Computed values

GGA-PBE run on Ti₃Ta₂Ga₂C₄ (#166), compare: mixture finished: V_atom (PBE) = 12.80 Å³ per atom, PBE formation energy = -0.695 eV/atom
GGA-PBE run on epsilon-Ti₂N, compare: elements finished: V_atom (PBE) = 12.40 Å³ per atom, PBE formation energy = -1.319 eV/atom; vs measured: volume 12.37 Å³/atom (diffraction), formation enthalpy -397.4 kJ/mol (handbook value quoted as experimental)
GGA-PBE run on YPd₂Bi (#225), compare: mixture finished: V_atom (PBE) = 20.96 Å³ per atom, PBE formation energy = -0.743 eV/atom
GGA-PBE run on ErOs₃B₂ (#191), compare: mixture (remark: 4f levels left out) finished: V_atom (PBE) = 13.39 Å³ per atom, PBE formation energy = -0.332 eV/atom
GGA-PBE run on Zr₃Sn₂C₂ (#164), compare: mixture finished: V_atom (PBE) = 18.01 Å³ per atom, PBE formation energy = -0.698 eV/atom